DFT results

| Crystal | Space group | Case | Method | Remark | Result | lab value |
|---|---|---|---|---|---|---|
| magnesium cadmium zinc oxide (Mg$_{4}$CdZnO$_{6}$) | P2/m | under an applied pressure of 16 GPa | PBEsol | without LO-TO splitting | highest Γ-point phonon frequency 672 cm⁻¹ | - |
| PdSe (palladium monoselenide) | P6$_{3}$/mmc | +1% [0001] uniaxial strain | PBEsol | - | mean atomic volume 18.1 Å³ per atom | unstrained PdSe (P42/mbc): volume 19.50 Å³/atom (153 K, diffraction) |